PET-OMat-S (machine-learned potential) predicts that GaAl2PAs2 in #156 ((0001) plane strained biaxially by -1.2%) has an atomic volume of 22 Å³/atom.
HISS predicts that Pd5Cu in #123 has an atomic volume of 15 Å³/atom.
PBEsol gives NbAu2Ga in Cmmm an atomic volume of 17 Å³/atom.
PET-MAD-S 1.6 (machine-learned potential) predicts that scheelite calcium wolframate ((001) plane strained biaxially by +0.75%) has an atomic volume of 13 Å³/atom. When unstrained CaWO4 (I41/a) is measured, the volume is 13.03 Å³/atom (diffraction).
LDA gives ilmenite-type calcium metastannate an atomic volume of 13 Å³/atom. In the lab, it shows a volume of 13.29 Å³/atom (diffraction).
SevenNet-l3i5+D3(BJ) (machine-learned potential) gives LiZnAsO4 in #82 an atomic volume of 13 Å³/atom.
PET-OMat-S (machine-learned potential) predicts that Ti10CdIn in #12 has an atomic volume of 18 Å³/atom.
PET-OMAD-S (machine-learned potential) predicts that AgZr2Au3 in #123 has an atomic volume of 18 Å³/atom.
r2SCAN gives CdSc2SiN4 in #121 (10 GPa) an atomic volume of 12 Å³/atom.
PBEsol gives BeOsGe in #107 an atomic volume of 12 Å³/atom.
r²SCAN+rVV10 gives V4Ir in #12 an atomic volume of 13 Å³/atom.
PBEsol predicts that MgLa2SiO6 in #87 has an atomic volume of 11 Å³/atom.
PBEsol predicts that SnPb3SSe3 in #160 has an atomic volume of 27 Å³/atom.
HSE06 predicts that In3B2P2Sb3 in R3m has an atomic volume of 25 Å³/atom.
SevenNet-l3i5 (machine-learned potential) predicts that Mg2Cu3PtZn6 in #44 has an atomic volume of 16 Å³/atom.
SevenNet-l3i5 (machine-learned potential) gives Nb6NiAu in Pm-3 an atomic volume of 17 Å³/atom.
r2SCAN gives VCuAl in #129 an atomic volume of 13 Å³/atom.
r²SCAN+rVV10 predicts that FrBiBr6 in #148 has an atomic volume of 35 Å³/atom.
HSE06 gives double perovskite NaLa2TaO6 ((010) plane strained biaxially by -1.6%) an atomic volume of 14 Å³/atom.
HSE12s gives HfZrNiGa3 in #160 an atomic volume of 16 Å³/atom.
HISS+SOC gives Sr3Ca3As4P2 in P-62m an atomic volume of 28 Å³/atom.
MACE-MPA-0 (machine-learned potential) gives ordered Mg0.2Hg0.8Se0.8Te0.2 in #119 an atomic volume of 31 Å³/atom.
PBEsol gives BaAg2AlS4 in I222 an atomic volume of 22 Å³/atom.
r2SCAN predicts that In2GaAs3 in #44 has an atomic volume of 26 Å³/atom.
r2SCAN predicts that BeCdSn2As4 in #82 has an atomic volume of 25 Å³/atom.
SevenNet-0+D3(BJ) (machine-learned potential) gives Bi3SbSSeTe4 in #8 an atomic volume of 31 Å³/atom.
PBEsol gives BaScMg2In2 in #164 an atomic volume of 28 Å³/atom.
PET-OMAD-S (machine-learned potential) predicts that CdPbBi2 in #122 has an atomic volume of 39 Å³/atom.
r²SCAN+SOC gives TaSi in #62 (+1% [001] uniaxial strain) an atomic volume of 15 Å³/atom.
HSE06 predicts that CaZn2AlSi in #119 has an atomic volume of 19 Å³/atom.
r²SCAN+D3(BJ) gives NaTaOCl4 in #5 an atomic volume of 22 Å³/atom.
PBE0 gives wurtzite gallium mononitride ((10-10) plane strained biaxially by +1%) an atomic volume of 12 Å³/atom. When unstrained GaN (P63mc) is measured, the volume is 11.52 Å³/atom (diffraction).